Calculated properties

Crystal	Space group	Case	Theory	Computed band gap [eV]	expt.
Ni2Cu2N	P4/mmm	+0.8% uniaxial strain along [110]	r²SCAN+rVV10	0.0	-
NiAl3	R-3m	+1.5% biaxial strain in the (0001) plane, other dimensions held	rSCAN	0.0	unstrained NiAl3 (Pnma): band gap 0 eV (metallic, no gap)
WSe3	P-421m	-	HSE06@PBE	1.4	-
zinc-blende AlSb	-	-1.2% biaxial strain in the (001) plane	GW (G0W0@PBE)	1.6	unstrained AlSb (zincblende, F-43m): band gap 1.6 eV (0 K)
Ga4SeS3	-	2D slab	HSE06@PBE	3.1	-
Nb2WMoSe8	Imm2	+3% biaxial strain in the (010) plane, other dimensions held	GFN1-xTB (tight binding)	0.0	-
PbO2	-	2D slab	optB88-vdW	1.1	-
willemite-II Si3N4	-	+1% biaxial strain in the (111) plane	HSE06@PBE	5.4	unstrained Si3N4 (amorphous): band gap 5.0 eV (298 K)
Ni2CuZn3	P4/mmm	+2% biaxial strain in the (110) plane	RPBE	0.0	-
SnSiO4	C2	-	LAK	3.1	-
Pb2SSe	P4/mmm	-	LDA (VWN)	0.2	PbS0.5Se0.5 (alloy, Fm-3m): band gap 0.33 eV (300 K)
zinc-blende GaN	F-43m	-	DFT-HSE06	2.8	band gap 3.3 eV (cubic)